Computed values

Mn2NiH6 (Immm); r2SCAN; maximum local magnetic moment: 2.69 μ_B; μ_0M_s: 1.28 T; magnitude of the spin polarisation P at the Fermi energy: 76 %; energy advantage of parallel spin alignment over the best alternative arrangement: 112 meV per magnetic atom
Cr3Ga (Pm-3n); r2SCAN; average volume per atom: 14 A^3/atom [experiment: volume 12.58 Å³/atom (diffraction)]
LaBe2H7 (Cm); r2SCAN; computed smallest valence-to-conduction band separation at the same k-point: 3.03 eV
Mn2Ni3Ga3 (P6_3/mcm); r2SCAN; average volume per atom: 13 A^3/atom